{"formula": "WZ InP", "xc": "DFT (LDA)", "bulk modulus K [GPa]": 72, "observed": "InP (cubic, F-43m): bulk modulus 71 GPa"}
{"formula": "Ga₂NP", "sg": "P4̄m2, tetragonal", "xc": "PET-MAD-S 1.6 (machine-learned potential)", "single-crystal elastic constant C44 [GPa]": 90.47, "VRH Poisson's ratio": 0.257, "empirical Vickers hardness estimate [GPa]": 10.73, "polycrystalline longitudinal elastic wave velocity vl [km/s]": 6.602, "polycrystalline transverse sound velocity [km/s]": 3.775, "θD from the mean sound velocity [K]": 502.5}
{"formula": "Zr3O", "sg": "R32", "case": "+1.5% shear strain between [0001] and [1-100]", "xc": "DFT (PBE)", "density of electronic states g(E) within roughly 0.4 eV on either side of the Fermi level [states/eV per atom]": 0.654, "E_strained − E_unstrained [meV atom⁻¹]": 0.938, "shear stress [GPa]": 1.104}
{"formula": "Ce", "sg": "P6₃/mmc, hexagonal", "xc": "DFT (PBEsol)", "remark": "doubtful", "a [Å]": 3.079, "mean NN distance [Å]": 3.079}
{"formula": "Sn₃Ge₃As₈", "sg": "R3, rhombohedral", "case": "-2% uniaxial strain along [0001]", "xc": "DFT (r2SCAN)", "average volume per atom [A^3/atom]": 25.1}
{"formula": "ZnHg₆SeTe₆", "sg": "R3m, rhombohedral", "case": "+2% uniaxial strain along [0001]", "xc": "DFT (PBEsol)", "average volume per atom [A^3/atom]": 33.1}
{"formula": "VO₂(R)", "xc": "DFT (r2SCAN)", "density of electronic states g(E) within roughly 0.2 eV on either side of the Fermi level [states/eV per atom]": 0.429, "spin polarization near EF [%]": 100, "largest single-site spin moment (m_max) [Bohr magnetons]": 1.104}
{"formula": "AlGa₂PAs₂", "sg": "P3m1, trigonal", "case": "-1.5% biaxial strain in the (11-20) plane", "xc": "DFT (PBEsol)", "remark": "doubtful", "static dielectric constant κ": 13.1}
{"formula": "Ba3Cd2Sb4", "sg": "C2/m", "xc": "PET-OMat-S (machine-learned potential)", "average volume per atom [A^3/atom]": 36.1, "observed": "volume 34.31 Å³/atom (120 K, diffraction)"}
{"formula": "Co₂NbGe", "sg": "Fm3̄m, cubic", "case": "at 8 GPa", "xc": "DFT (r2SCAN)", "net spin moment [μB/atom]": 0.74}
{"formula": "L12 TiPt3", "sg": "Pm-3m", "case": "-2.4% biaxial strain in the (001) plane", "xc": "MEAM (force field)", "remark": "without LO-TO splitting", "highest-frequency Γ mode without LO–TO splitting [cm⁻¹]": 320}
{"formula": "HfZrGe2O8", "sg": "C222", "xc": "SevenNet-0+D3(BJ) (machine-learned potential)", "modulus of rigidity (Hill average) [GPa]": 50.20, "E_VRH [GPa]": 137.2, "VRH Poisson's ratio": 0.367, "polycrystalline longitudinal elastic wave velocity vl [km/s]": 6.343, "polycrystalline transverse sound velocity [km/s]": 2.907, "θD from the mean sound velocity [K]": 418.6}
{"formula": "Sn₆Mn₆Y", "sg": "P6/mmm, hexagonal", "xc": "DFT (PBE)", "average volume per atom [A^3/atom]": 17.8}
{"formula": "hcp Ni", "sg": "P63/mmc", "xc": "DFT (PBEsol)", "a [Å]": 2.449, "c lattice constant [Å]": 4.021, "D_calc [g/cm³]": 9.329, "mean NN distance [Å]": 2.449, "observed": "a = 2.5, c = 4.09 Å (α, hcp); Ni (Fm-3m): density 8.9 g/cm³ (fibre)"}
{"formula": "cubic ZrBaO₃", "sg": "Pm3̄m, cubic", "case": "at 12 GPa", "xc": "DFT (PBE)", "remark": "without LO-TO splitting", "highest-frequency Γ mode without LO–TO splitting [cm⁻¹]": 558, "observed": "ZrBaO3 (cubic perovskite, Pm-3m) at ambient pressure: highest zone-centre phonon 516 cm⁻¹ (single crystal, infrared reflectivity with Kramers-Kronig analysis)"}
{"formula": "W3Mo2", "sg": "Fmmm", "case": "-1% biaxial strain in the (001) plane", "xc": "revTPSS", "density of electronic states g(E) within roughly 0.2 eV on either side of the Fermi level [states/eV per atom]": 0.497}